Formula	Symmetry	Case	Theory	Remark	Result	experiment
InBiCu₂Se₄	I-42m	Sb_{Bi}, 1 in 4	DFT-HSE06	-	computed largest spacing between adjacent energy levels near the Fermi level 0.910 eV; computed ε(lowest unoccupied) − ε(highest occupied) 0.910 eV	-
Ti₂FeO₅	P-1	S_{O} (next to 2 Fe and 2 Ti), 1 in 20	CAM-B3LYP	doubtful	computed largest spacing between adjacent energy levels near the Fermi level 4.903 eV	-
AlB₂P₃	Pmm2	Ga_{Al}, 1 in 8	GW (G₀W₀@HSE06)	-	computed largest spacing between adjacent energy levels near the Fermi level 1.354 eV; computed ε(lowest unoccupied) − ε(highest occupied) 1.354 eV	-
cubic pyrochlore Ta₂Ca₂O₇	-	Ga_{Ca}, 1 in 8	DFT-HSE06	-	computed largest spacing between adjacent energy levels near the Fermi level 4.015 eV; computed ε(lowest unoccupied) − ε(highest occupied) 0.000 eV	-
ZrRb₂Cl₄Br₂	I4/m	In_{Zr}, 1 in 4	SCAN0	-	computed largest spacing between adjacent energy levels near the Fermi level 4.441 eV; largest on-site spin moment 0.172 Bohr magnetons	undoped ZrRb2Cl4Br2 (alloy, Fm-3m): optical gap = 3.78 eV (optical band gap)
BiAg₅Ba₂S₆	C2/m	As_{S} (next to 3 Ag, 2 Ba and 1 Bi), 5.56% As	DFT-HSE06	-	computed largest spacing between adjacent energy levels near the Fermi level 1.697 eV; computed ε(lowest unoccupied) − ε(highest occupied) 0.000 eV	-
BeCd3Te4	I-42m	-	r2SCANh	-	computed largest spacing between adjacent energy levels near the Fermi level 2.189 eV; computed ε(lowest unoccupied) − ε(highest occupied) 2.189 eV	-
Sn₂Cd₂PSb₃	C2	Pb_{Sn}, 1 in 8	HISS	-	computed largest spacing between adjacent energy levels near the Fermi level 0.380 eV; computed ε(lowest unoccupied) − ε(highest occupied) 0.380 eV	-
Lu₂Ba₂O₅	Ima2	P_{O} (site 1 of 3), 1 in 20	DFT-r2SCAN	doubtful	computed largest spacing between adjacent energy levels near the Fermi level 1.720 eV	-
AuKS₃	C2/c	Sr_{K}, 1 in 6	optB88-vdW	-	computed largest spacing between adjacent energy levels near the Fermi level 0.998 eV; computed ε(lowest unoccupied) − ε(highest occupied) 0.000 eV	-
orthorhombic ZrCaO₃	Pnma	K_{Zr}, 1 in 8	DFT (LDA)	-	computed largest spacing between adjacent energy levels near the Fermi level 3.086 eV; computed ε(lowest unoccupied) − ε(highest occupied) 0.334 eV	-
Ni₂GeO₄	Fd-3m	Sn_{Ni}, 25% Sn	DFT-HSE06	doubtful: the moment doesn't fit the electron count, so bands are partly filled on this k-mesh	computed largest spacing between adjacent energy levels near the Fermi level 1.345 eV; computed ε(lowest unoccupied) − ε(highest occupied) 0.000 eV; total magnetic moment per cell 5.185 Bohr magnetons; largest on-site spin moment 1.626 Bohr magnetons	-